Calculated properties

r²SCAN predicts that PbCdSnSe3 in P3m1 (on the lattice of PbCdSnS3) has a lowest optical phonon at the zone centre (negative if imaginary) of 65.80 cm⁻¹.
PBEsol gives AuCuAl2Se4 in I-4 (+1.12% shear deformation between [100] and [001]) a calculated smallest direct gap of 0.532 eV.
HSE12s+SOC predicts that MgVSn in P4/nmm (under an applied pressure of 4 GPa) has a calculated band gap of 0.0 eV.
rev-vdW-DF2 predicts that InBi in P4/nmm (+1.6% biaxial strain in the (001) plane) (remark: doubtful) has a density of states within about 0.2 eV of the Fermi level of 0.327 states/eV per atom and an energy relative to the unstrained cell of 3.000 meV/atom.
mBEEF predicts that Mo2Si in I4/mcm (+1.8% shear deformation between [100] and [001]) has a density of states within about 0.2 eV of the Fermi level of 0.728 states/eV per atom, an energy relative to the unstrained cell of 2.144 meV/atom and a shear stress of 2.683 GPa.
r²SCAN gives MgAs2O6 in P-31m (uniaxially strained by -1.6% along [11-20]) (remark: without LO-TO splitting) a top optical phonon of 762 cm⁻¹.
PBEsol predicts that Al3As2Sb in P3m1 has a transverse speed of sound in a polycrystal of 2.987 km/s and an elastic Debye temperature of 339.1 K.
vdW-DF2 predicts that Ba2LaTaO6 in R-3 (-1% (0001) biaxial strain) has a calculated band gap of 3.7 eV.
EAM (force field) gives MoPt2Au2 in P-3m1 (uniaxially strained by +1% along [1-100]) an energy relative to the unstrained cell of 0.457 meV/atom and a uniaxial stress, positive in tension of 0.946 GPa.
SevenNet-0 (machine-learned potential) gives Sc4PAsBi2 in P2/m (+3.6% shear strain between [010] and [001]) a lowest optical phonon at the zone centre (negative if imaginary) of 37.77 cm⁻¹.
PBEsol gives CsLiSeO4 in F-43m a shear modulus (Hill average) of 13.96 GPa, a Young's modulus (Hill average) of 37.04 GPa, an elastic constant C11 of 45.99 GPa, an elastic constant C12 of 30.44 GPa and an elastic constant C44 of 20.66 GPa.
rMS-RPBEl gives TaRu5 in P4/mmm (at the lattice parameters of TaCu5) a density of states within about 0.2 eV of the Fermi level of 0.922 states/eV per atom.
v2-sregTM predicts that La2CF2 in P-3m1 has a hole mass (harmonic mean over directions) of 3.381 m_e.
HSE06 predicts that Cu2In2S3Te in C2 (+3.6% shear deformation between [100] and [010]) has a calculated band gap of 1.1 eV.
MACE-MPA-0 (machine-learned potential) predicts that BeHgSn2As4 in I-42m has a shear modulus (Hill average) of 20.04 GPa, a Young's modulus (Hill average) of 53.73 GPa, an elastic constant C11 of 75.99 GPa, an elastic constant C12 of 48.46 GPa, an elastic constant C13 of 47.86 GPa and an elastic constant C33 of 66.99 GPa.
LDA gives CdHg3Se2Te2 in Cmm2 (remark: without LO-TO splitting) a top optical phonon of 198 cm⁻¹.
HSE06 gives ordered Mg0.2Cd0.8Se in R3m (biaxially strained by +2.4% in the (0001) plane, cell otherwise fixed) a calculated band gap of 1.6 eV.
HSE06 predicts that Al3TaO7 in C222_1 has a lowest optical phonon at the zone centre (negative if imaginary) of -267.0 cm⁻¹.
SevenNet-0 (machine-learned potential) gives TaCo2Al in Fm-3m (-2.25% uniaxial strain along [110]) a lowest optical phonon at the zone centre (negative if imaginary) of 63.70 cm⁻¹.
r²SCAN gives Pb6CdTe7 in I4/mmm a calculated smallest direct gap of 1.152 eV.
PBEsol predicts that delafossite CuCoO2 in R-3m has a volume of 10 Å³ per atom. In the lab, it shows a volume of 10.05 Å³/atom (diffraction).
LDA predicts that Sn3GeO8 in P-4m2 has a calculated band gap of 0.8 eV.
r²SCAN gives HfNiP in P-6m2 (+2.4% (0001) biaxial strain) a lowest optical phonon at the zone centre (negative if imaginary) of 125.6 cm⁻¹.
PET-OMat-S+D3(BJ) (machine-learned potential) predicts that MgVO3 in Cmcm (uniaxial [001] strain of -3%, laterally clamped) has a lowest optical phonon at the zone centre (negative if imaginary) of 57.20 cm⁻¹.
SOGGA gives Pd2CuAl3 in P4/mmm a volume of 14 Å³ per atom.
r²SCAN gives Ba2SrAs2 in P-3m1 (+0.75% (0001) biaxial strain) a lowest optical phonon at the zone centre (negative if imaginary) of 70.72 cm⁻¹.
SG4 gives Ag2CuSn in Amm2 a volume of 17 Å³ per atom.
HISS predicts that Cs2SeI4 in I4/mmm (on the lattice of Cs2TeI4) (remark: without LO-TO splitting) has a top optical phonon of 129 cm⁻¹.
HSE06 predicts that Nb4Mo3Pt in Pmmm (+4.5% (001) biaxial strain) has a volume of 17 Å³ per atom.
PBEsol predicts that CaGeF6 in Fm-3m has an energy of formation of -3.1 eV per atom.
LDA gives ZrSeS in P2/m (remark: doubtful: it includes the strain energy of another functional's geometry) an energy of formation of -1.5 eV per atom.
r²SCAN+rVV10 predicts that Sc3BiSeTe5 in Cm (-1% biaxial strain in the (100) plane) has an energy relative to the unstrained cell of 1.698 meV/atom and a mean in-plane stress, positive in tension of -0.910 GPa.